Simulation summary

At the DFT (PBE) level, KLaSn2O6 (Amm2) shows a volume per atom of 13.9 Å³ per atom. According to PET-OMAD-S (machine-learned potential), Pb2ZrSnO6 (Amm2) has a volume per atom of 14.0 Å³ per atom. According to DFT (PBEsol), Ni2PdIn3 (Cmmm) has a volume per atom of 17.9 Å³ per atom. According to r2SCAN+rVV10, MgHfBi2 (R-3m) has a volume per atom of 27.1 Å³ per atom. At the DFT (PBEsol) level, Nb2S5 (Pmmn) shows a volume per atom of 27.0 Å³ per atom. At the PET-OMAD-S (machine-learned potential) level, Pt2CuAl5 (Pm) (remark: doubtful: it relaxed to a cell whose proportions differ from the given one's by over 8%) shows a volume per atom of 14.5 Å³ per atom. At the MACE-MPA-0+D3(BJ) (machine-learned potential) level, ZrSnSe4 (P-3m1) (biaxial ε_∥ = -1.2%, (0001) plane) shows a volume per atom of 24.6 Å³ per atom. According to PET-OMat-S (machine-learned potential), SnSi5C6 (P3m1) has a volume per atom of 11.4 Å³ per atom. According to DFT (PBE), layered perovskite Sr2RuO4 (biaxial ε_∥ = +1%, (100) plane) has a volume per atom of 14.0 Å³ per atom. When unstrained Sr2RuO4 (I4/mmm) is measured, the volume is 13.75 Å³/atom (diffraction). According to AM05, FePt3 (P4/mmm) has a volume per atom of 14.2 Å³ per atom. Experimentally, FePt3 (Pm-3m) has a volume of 14.42 Å³/atom (diffraction). According to RPBE, BaCa2PbO (P4/mmm) has a volume per atom of 28.5 Å³ per atom. At the rev-vdW-DF2 level, HfVSSe3 (P3m1) shows a volume per atom of 21.7 Å³ per atom. According to DFT (PBE), HfZrNbN3 (Imm2) (biaxial ε_∥ = +1.6%, (001) plane) has a volume per atom of 11.7 Å³ per atom. According to DFT (PBEsol), Ba3Ca (Pm-3m) has a volume per atom of 48.0 Å³ per atom. At the DFT-LDA level, Sn4SSe2Te (Pmm2) (-2% biaxial strain in the (001) plane) shows a volume per atom of 26.2 Å³ per atom. According to DFT (PBE), WTiC2 (P-6m2) has a volume per atom of 12.0 Å³ per atom. According to DFT (PBE), Ni6InSn (P4/mmm) has a volume per atom of 13.0 Å³ per atom. According to DFT (PBEsol), RuRh (P3m1) has a volume per atom of 13.4 Å³ per atom. At the r2SCAN+SOC level, ThB6 (Pm-3m) (biaxial ε_∥ = -1.6%, (001) plane) shows a volume per atom of 9.6 Å³ per atom. As measured, unstrained ThB6 (Pm-3m) has a volume of 9.80 Å³/atom (diffraction). According to DFT (PBEsol), RbCSeF3 (P21/c) has a volume per atom of 21.8 Å³ per atom. At the r2SCAN+rVV10 level, Ge2BiSb3Te8 (Pm) shows a volume per atom of 30.7 Å³ per atom. At the PBE+D3(BJ) level, In3GaTeSe3 (P3m1) (at 1 GPa) shows a volume per atom of 28.6 Å³ per atom. According to DFT (PBEsol), δ′-NbN (initial symmetry P63/mmc) has a volume per atom of 10.4 Å³ per atom. Experimentally, it has a volume of 10.55 Å³/atom (diffraction). At the DFT-LDA level, CdSnSb2 (I-42d) shows a volume per atom of 33.2 Å³ per atom.